Computed values

B2 VRu (No. 221), -1.5% biaxial strain parallel to (110) / PBEsol / wavenumber of the lowest-lying optical phonon at the Brillouin zone centre (negative if imaginary) 92.82 1/cm
TiCoSi (P-62m), +1.2% uniaxial strain along [11-20] / LDA / density of states N(E) averaged over approximately E<sub>F</sub> ± 0.2 eV 0.759 states/eV per atom / strain energy per atom 1.647 meV per atom / uniaxial stress (tension positive) 3.004 GPa
γ'-molybdenum monocarbide (No. 194), at 12 GPa / PBEsol (remark: without LO-TO splitting) / highest optical phonon frequency at Γ 747 1/cm
SrAuSb (No. 187), -0.8% [11-20] uniaxial strain / BEEF-vdW / mean atomic volume 30 A^3/atom [experiment: unstrained SrAuSb (P63/mmc): volume = 27.40 Å³/atom (diffraction)]